DFT results

Measurements on AgAlTe2 (I-42d) find a volume of 29.31 Å³/atom (diffraction). When chalcopyrite silver aluminium telluride is calculated with DFT-PBEsol, the V/N is 29.9 A^3/atom.
We ran BEEF-vdW on Al3Co2Ni (space group P4/mmm, #123) and found that its V/N is 11.8 A^3/atom.